optB88-vdW gives Ti2Pt2GeSi (space group R3m) (biaxial ε∥ = +1%, (11-20) plane) a computed bandgap energy of 0.90 eV.

DFT (r2SCAN) predicts that beta-GaS (space group P63/mmc) has a computed bandgap energy of 1.84 eV. Experimentally, it has a band gap of 2.5 eV.

DFT (PBE) gives PdNiSi2 (space group Pmc2_1) (-1.6% [100] uniaxial strain) a computed bandgap energy of 0.00 eV.

DFT (PBEsol) gives YTaO4 (space group P-4m2) (external pressure of 16 GPa) a computed bandgap energy of 2.24 eV. Measurements on YTaO4 (P2/c) find an optical gap of 5.1 eV (at an unstated temperature, from absorption and luminescence, on a powder).

mBJ gives Mg3GeO4 (space group Cm) a computed bandgap energy of 3.04 eV.

DFT (PBEsol) predicts that Li2NbBiO6 (space group R3) (biaxial ε∥ = +1%, (0001) plane) has a computed bandgap energy of 0.00 eV.

GW (G0W0@PBE) gives ordered InSe0.75S0.25 (space group P3m1) a computed bandgap energy of 1.13 eV.

DFT (r2SCAN) predicts that an atomically thin sheet of SnSb2Te4 (+1.2% in-plane biaxial strain) has a computed bandgap energy of 0.74 eV.

DFT (PBEsol) gives Mo3ReS4Te4 (space group Pm) a computed bandgap energy of 0.00 eV.

HSE06@PBE predicts that YNbO4 (space group I-4m2) (biaxial ε∥ = +2.4%, (100) plane) has a computed bandgap energy of 3.81 eV. Experimentally, unstrained YNbO4 (C2/c) has an optical gap of 4.1 eV (absorbance spectrum).

GW (G0W0@PBE) gives WMoS2Se2 (space group P-6m2) a computed bandgap energy of 1.24 eV. Experiment gives WMoS2Se2 (alloy, P63/mmc) an optical gap of 1.74 eV (nanostructure, UV-Vis absorbance).

PBEsol0 predicts that Zn5S2Se2Te (space group I-4m2) (+1% [001] uniaxial strain) has a computed bandgap energy of 2.70 eV.

HSEsol gives Ge3Si5 (space group Amm2) a computed bandgap energy of 0.83 eV.

DFT (PBE) gives Hf8Mo4CN3 (space group P-3m1) a computed bandgap energy of 0.00 eV.

DFT (LDA) predicts that Cu3Au-type HfRh3 (external pressure of 15 GPa) has a computed bandgap energy of 0.00 eV. As measured, HfRh3 (Cu3Au type, Pm-3m) at ambient pressure has a band gap of 0 eV (a metal, no gap).

DFT (r2SCAN) predicts that rock-salt AgI has a computed bandgap energy of 1.38 eV. Experiment gives AgI (P63mc) a band gap of 2.8 eV.